orthorhombic Zn₂HgSe₃ in Imm2; PET-OMAD-S (machine-learned potential); polycrystalline shear modulus in the Voigt-Reuss-Hill approximation 22.96 GPa; Hill-averaged Young's modulus 60.90 GPa
InAl4 in I4/mmm; PET-OMat-S (machine-learned potential); polycrystalline shear modulus in the Voigt-Reuss-Hill approximation 15.30 GPa; Hill-averaged Young's modulus 42.25 GPa; C11 84.67 GPa; C12 48.63 GPa; C13 46.25 GPa; C33 81.89 GPa
3C-silicon carbide in F4̄3m; LDA; polycrystalline shear modulus in the Voigt-Reuss-Hill approximation 192.3 GPa; Hill-averaged Young's modulus 451.7 GPa; C11 403.8 GPa; C12 144.9 GPa; C44 250.8 GPa; ν_VRH 0.174; vs observed: shear modulus 186 GPa (β), Young's modulus 448 GPa (3C), C11 390 GPa (cubic), C12 142 GPa (β, single crystal, 298 K), C44 256 GPa (zinc blende (3C, beta), quoted earlier experiment), Poisson's ratio 0.192 (β, ZnS type)
Sn2CGe in R3m; PET-OMat-S (machine-learned potential); polycrystalline shear modulus in the Voigt-Reuss-Hill approximation 29.46 GPa; Hill-averaged Young's modulus 76.24 GPa; C11 95.63 GPa; C12 42.07 GPa; C13 39.55 GPa; C33 124.4 GPa
Cs4Sn3PbI12 in Im-3m; PET-MAD-S 1.6 (machine-learned potential); polycrystalline shear modulus in the Voigt-Reuss-Hill approximation 7.71 GPa; Hill-averaged Young's modulus 19.81 GPa; frequency of the highest optical mode at Γ in the computed cell 126.8 cm⁻¹
cubic BaTiO3 in Pm-3m; PBE; polycrystalline shear modulus in the Voigt-Reuss-Hill approximation 105.7 GPa; Hill-averaged Young's modulus 260.4 GPa; C11 280.4 GPa; C12 103.1 GPa; C44 118.8 GPa; ν_VRH 0.232; vs observed: Young's modulus 120 GPa (cubic, ceramic, above Tc), C11 214 GPa (cubic), C12 140 GPa (cubic), C44 108 GPa (cubic, single crystal, paraelectric phase); BaTiO3 (P4mm): shear modulus 37 GPa (298 K); BaTiO3 (tetragonal, P4mm): Poisson's ratio 0.332 (polycrystal, 293 K)
tetragonal ordered Sn₀.₇₅Si₀.₂₅ in P4̄m2; PBE; polycrystalline shear modulus in the Voigt-Reuss-Hill approximation 26.19 GPa; Hill-averaged Young's modulus 65.52 GPa; mixing energy relative to Si and Sn in the Fd3̄m structure 111.3 meV/atom; ν_VRH 0.251; longitudinal acoustic velocity (polycrystalline average) 3.982 km s⁻¹; transverse wave speed cT in a polycrystalline solid 2.297 km s⁻¹
In3Ga2AlN6 in Cm; PET-OMAD-S (machine-learned potential); polycrystalline shear modulus in the Voigt-Reuss-Hill approximation 75.57 GPa; Hill-averaged Young's modulus 195.2 GPa; frequency of the highest optical mode at Γ in the computed cell 687.6 cm⁻¹; energy of mixing ΔE_mix (reference states: Ga₅AlN₆ and In₅AlN₆, both in space group P31m) 5.485 meV/atom; ν_VRH 0.292; empirically estimated Vickers hardness 11.41 GPa